Simulation summary

SrSnO3 (Imma) by DFT (PBEsol) → lattice constant a 5.712 Å, lattice constant b 8.045 Å, lattice constant c 5.766 Å, density 6.376 g/cm³, mean distance to the nearest neighbour 2.144 Å, mean distance from Sn to its 6 nearest neighbours 2.063 Å; vs measured: SrSnO3 (orthorhombic, Pnma): density = 6.56 g/cm³ (powder, X-ray density)
MnFe2Co (P4mm) by DFT (PBEsol) → lattice constant a 2.787 Å, lattice constant c 5.605 Å, density 8.605 g/cm³, mean distance to the nearest neighbour 2.408 Å, shortest distance between two atoms 2.399 Å
Al3As2Sb (Cm) by DFT (PBEsol) → lattice constant a 7.150 Å, lattice constant b 12.39 Å, lattice constant c 4.129 Å
D019 Ti3Sn by DFT (PBEsol) → lattice constant a 5.843 Å, lattice constant c 4.704 Å, density 6.265 g/cm³, mean distance to the nearest neighbour 2.883 Å, shortest distance between two atoms 2.874 Å; vs measured: a = 5.916, c = 4.764 Å (hexagonal D0_19, literature value), density = 6 g/cm³
PdPtGe (Cm), As substituting for Ge (next to 4 Pd and 5 Pt), 1 in 9 by DFT (PBEsol) → lattice constant a 6.673 Å, lattice constant b 11.50 Å, lattice constant c 3.519 Å, mean distance from the doped site to its 9 nearest neighbours 2.554 Å, change in volume per atom 0.231 %
HfSiTe (P4/nmm), zirconium dopant on a hafnium site, doped with 25% zirconium by r²SCAN+D3(BJ) → lattice constant a 3.645 Å, mean distance from the doped site to its 8 nearest neighbours 2.853 Å, change in volume per atom 0.119 %
wurtzite AlAs (P6_3mc), tin dopant on an aluminum site, 1/24 substitution by DFT (PBEsol) → lattice constant a 4.020 Å, lattice constant c 6.603 Å, mean distance from the doped site to its 4 nearest neighbours 2.669 Å, change in volume per atom 1.194 %
TaNbC (P2/m), tin dopant on a tantalum site (site 1 of 2), 1/8 substitution by DFT (PBE) → lattice constant a 5.011 Å, lattice constant b 3.141 Å, lattice constant c 10.85 Å, mean distance from the doped site to its 3 nearest neighbours 2.506 Å, change in volume per atom 1.129 %
EuGe2-type CaSi2 by DFT (PBE) → lattice constant a 3.890 Å, lattice constant c 4.936 Å, density 2.471 g/cm³, mean distance to the nearest neighbour 2.614 Å, shortest distance between two atoms 2.403 Å; vs measured: a = 3.85, c = 5.2 Å (diffraction); CaSi2 (R-3m): density = 2.5 g/cm³ (298 K)
W2MoSi6 (C222) by DFT (PBEsol) → lattice constant a 4.580 Å, lattice constant b 7.941 Å, lattice constant c 6.597 Å
As2Sb2SeTe5 (Cm) by DFT (PBE) → lattice constant a 7.218 Å, lattice constant b 4.165 Å, lattice constant c 20.55 Å
Sb2STe2 (R3m), arsenic dopant on a tellurium site (3-fold site), doped with 7.14% arsenic by PBE+D3(BJ) → lattice constant a 4.111 Å, lattice constant c 28.79 Å, mean distance from the doped site to its 3 nearest neighbours 2.743 Å, change in volume per atom -1.247 %